{"compound": "Hg7Br4", "space_group": "P2/m", "method": "r²SCAN+D4", "theoretical energy gap [eV]": 1.1}
{"compound": "Cl₂HgLi₂O", "space_group": "Cmc2₁, orthorhombic", "method": "G0W0 with spin-orbit coupling", "theoretical energy gap [eV]": 5.7}
{"compound": "Mo₂SSe₃", "space_group": "P3m1, trigonal", "method": "r²SCAN+rVV10", "theoretical energy gap [eV]": 0.8}
{"compound": "BiMgNa", "space_group": "Pnma, orthorhombic", "method": "HSE06+D3", "theoretical energy gap [eV]": 0.8}
{"compound": "HfI₂Se₂", "space_group": "C2/m, monoclinic", "method": "HSE06", "theoretical energy gap [eV]": 2.1}
{"compound": "KLa2CuTeS3", "space_group": "Cmcm", "method": "HSE06", "theoretical energy gap [eV]": 2.3}
{"compound": "(H₃O)NO₃ (oxonium nitrate)", "space_group": "R3, rhombohedral", "method": "HSE06", "theoretical energy gap [eV]": 5.8}
{"compound": "Cl₆CuNb", "space_group": "P1, triclinic", "method": "HSE06", "theoretical energy gap [eV]": 1.9}
{"compound": "β-indium(II) selenide", "method": "DD-r²SCANH with spin-orbit coupling", "theoretical energy gap [eV]": 1.5, "lab value": "band gap 1.28 eV"}
{"compound": "S₃SeSiSr₂", "space_group": "P2₁, monoclinic", "method": "DD-r²SCANH with spin-orbit coupling", "theoretical energy gap [eV]": 4.9}
{"compound": "Ag2MgSnS4", "space_group": "P2/m", "method": "HSE06", "theoretical energy gap [eV]": 0.0}
{"compound": "Al₂LaO₆Y", "space_group": "R32, rhombohedral", "method": "HSE06", "theoretical energy gap [eV]": 6.2}
{"compound": "Br₆CaPb₂", "space_group": "Immm, orthorhombic", "method": "r2SCAN", "theoretical energy gap [eV]": 3.4}
{"compound": "Al₂Ni", "space_group": "Fm3̄m, cubic", "method": "PBEsol", "theoretical energy gap [eV]": 0.0}
{"compound": "In₂O₁₁Ta₄", "space_group": "R3̄c, rhombohedral", "method": "r2SCAN", "theoretical energy gap [eV]": 1.1}
{"compound": "anti-Ruddlesden-Popper Sr4Sb2O", "space_group": "I4/mmm", "method": "HSE06", "theoretical energy gap [eV]": 1.6}
{"compound": "Al₃CoO₆", "space_group": "R3, rhombohedral", "method": "HSE06", "theoretical energy gap [eV]": 4.8}
{"compound": "Cu₃Ge₄I₇Te₂", "space_group": "P3m1, trigonal", "method": "HSE06+D3", "theoretical energy gap [eV]": 0.9}
{"compound": "LiMnSb", "space_group": "P4/nmm, tetragonal", "method": "HSE06", "theoretical energy gap [eV]": 1.0}
{"compound": "Cd2AsCl2", "space_group": "C2/m", "method": "HSE06", "theoretical energy gap [eV]": 2.4}
{"compound": "Al₂As₃K₃", "space_group": "P2₁/m, monoclinic", "method": "r²SCAN+rVV10", "theoretical energy gap [eV]": 1.8}
{"compound": "CH₃NH₃SnI₃", "space_group": "Pm, monoclinic", "method": "HSE06", "theoretical energy gap [eV]": 0.8}
{"compound": "I₂O₄Sb₃Tl", "space_group": "Amm2, orthorhombic", "method": "r2SCAN", "theoretical energy gap [eV]": 1.7}
{"compound": "Sr₃ZnTa₂O₉ (strontium zinc tantalate)", "space_group": "P3̄m1, trigonal", "method": "HSE06", "theoretical energy gap [eV]": 5.0}